When rutile TiO2 with 2 Ti replaced by Al and 1 oxygen vacancy in a supercell of 8 formula units (most stable configuration found, (101)-oriented film, -2% in-plane biaxial strain, P1 symmetry, axes of the ideal rutile cell) is calculated with r2SCAN+rVV10 (remark: not checked against measurements), the unit-cell dimension a is 4.489 Å, the unit cell parameter b is 4.444 Å, the lattice parameter c is 2.969 Å, the V/Z is 29.57 Å³ and the largest absolute difference between a cell angle and 90° is 2.2 deg.
We ran PBEsol on polar orthorhombic (Pca21) Hf0.5Zr0.5O2 with Co on 9.38% of the cation sites and compensating vacancies on 4.69% of the O sites (stress-free, one quasi-random Zr15Hf14Co3O61 cell) (remark: not checked against measurements) and found that its a-axis length is 5.199 Å, its b-axis lattice parameter is 5.033 Å and its lattice constant c is 5.056 Å.
We ran PBEsol on polar orthorhombic (Pca21) HfO2 with Ba on 3.12% of the cation sites and compensating vacancies on 1.56% of the O sites ((111) film at -3% biaxial strain, one quasi-random Hf31BaO63 cell) (remark: not checked against measurements) and found that its a-axis length is 5.181 Å, its b-axis lattice parameter is 4.968 Å and its lattice constant c is 5.015 Å.
We ran PBEsol on polar orthorhombic (Pca21) HfO2 with Nd on 6.25% of the cation sites and compensating vacancies on 1.56% of the O sites ((111) film at 0% biaxial strain, one quasi-random Hf30Nd2O63 cell) (remark: not checked against measurements) and found that its a-axis length is 5.249 Å, its b-axis lattice parameter is 5.043 Å and its lattice constant c is 5.086 Å.
We ran RPBE on CrB-type zirconium monosilicide (unit cell chosen so that c < a < b) and found that its unit cell dimension a is 3.797 Å, its unit-cell parameter b is 10.012 Å and its lattice parameter c is 3.790 Å. Experimentally, ZrSi (Cmcm) has a = 3.752, b = 9.9, c = 3.749 Å (powder, Debye-Scherrer X-ray diffraction, on the paper's own axes).
When zinc blende Al0.75Sc0.25N with Y on 16.7% of the cation sites (stress-free, one quasi-random Al28Sc12Y8N48 cell) is calculated with r2SCAN (remark: not checked against measurements), the a-axis length is 4.639 Å.
We ran r2SCAN+rVV10 on Al0.75Sc0.25N in the layered hexagonal phase constrained flat, with anion-site O at 6.25% and compensating cation vacancies at 2.08% of cation sites (σ = 0, single SQS configuration, Al35Sc12N45O3) (remark: not checked against measurements) and found that its a-axis length is 3.396 Å and its lattice constant c is 4.237 Å.
We ran r2SCAN+rVV10 on perovskite SrTiO3 ((110) film at +2% biaxial strain, space group Cc, pseudocubic axes a ≤ b) (remark: not checked against measurements) and found that its unit-cell dimension a is 3.916 Å, its unit cell parameter b is 3.916 Å, its lattice parameter c is 3.975 Å, its V/Z is 60.92 Å³, its average M–X–M angle between connected octahedra is 171.2 deg and its largest absolute difference between a cell angle and 90° is 1.8 deg.
We ran r2SCAN+rVV10 on perovskite SrHfO3 with 1 Al and 1 Nb both substituting for Hf per 8 formula units (minimum-energy configuration among those sampled, fully optimized, P-1 symmetry, a ≤ b ≤ c in pseudocubic notation) (remark: not checked against measurements) and found that its unit-cell dimension a is 4.027 Å, its unit cell parameter b is 4.028 Å, its lattice parameter c is 4.038 Å, its V/Z is 65.50 Å³, its average M–X–M angle between connected octahedra is 162.1 deg and its largest absolute difference between a cell angle and 90° is 0.1 deg.
We ran LDA on anatase-type TiO2 doped with 1 Ti-site Zn and 2 O-site F per 8 formula units (most stable configuration found, cell and ions fully relaxed, P-42m symmetry, ideal anatase axes (a ≤ b)) (remark: not checked against measurements) and found that its unit-cell dimension a is 3.767 Å, its unit cell parameter b is 3.767 Å, its lattice parameter c is 9.473 Å and its V/Z is 33.60 Å³.
When Si-doped polar orthorhombic (Pca2_1) ZrO2 with Si on 6.25% of the cation sites and uncompensated vacancies on 1.56% of the O sites (σ = 0, single SQS configuration, Zr30Si2O63) is calculated with LDA (remark: not checked against measurements), the a-axis length is 5.219 Å, the b-axis lattice parameter is 4.999 Å and the lattice constant c is 4.998 Å.
When polar orthorhombic (Pca21) ZrO2 with Mg on 6.25% of the cation sites and compensating vacancies on 3.12% of the O sites ((001)-oriented film at +2% biaxial strain, single Zr30Mg2O62 special quasirandom structure) is calculated with r2SCAN+rVV10 (remark: not checked against measurements), the a-axis length is 5.344 Å, the b-axis lattice parameter is 5.168 Å and the lattice constant c is 5.039 Å.
When wurtzite AlN co-doped with Zn on 2.08% of cation sites and O on 2.08% of anion sites (σ = 0, single SQS configuration, Al47ZnN47O) is calculated with r2SCAN+rVV10 (remark: not checked against measurements), the a-axis length is 3.106 Å and the lattice constant c is 4.978 Å.
We ran PBEsol on Sr and Zr co-doped wurtzite GaN (25% and 25% of cation sites, respectively) (σ = 0, single SQS configuration, Ga24Sr12Zr12N48) (remark: not checked against measurements) and found that its a-axis length is 3.497 Å and its lattice constant c is 5.376 Å.
When layered hexagonal (held flat) AlN with Lu on 33.3% of the cation sites (clamped to the wurtzite phase's (0001) plane at -2% biaxial strain, one quasi-random Al32Lu16N48 cell) is calculated with PBEsol (remark: not checked against measurements), the a-axis length is 3.251 Å and the lattice constant c is 4.830 Å.
We ran LDA on perovskite SrTiO3:Cd (1 Cd_Sr per 8 f.u.) (P-4m2 phase, no external stress, a ≤ b ≤ c in pseudocubic notation) (remark: not checked against measurements) and found that its unit-cell dimension a is 3.836 Å, its unit cell parameter b is 3.836 Å, its lattice parameter c is 3.851 Å, its V/Z is 56.67 Å³ and its average M–X–M angle between connected octahedra is 164.1 deg.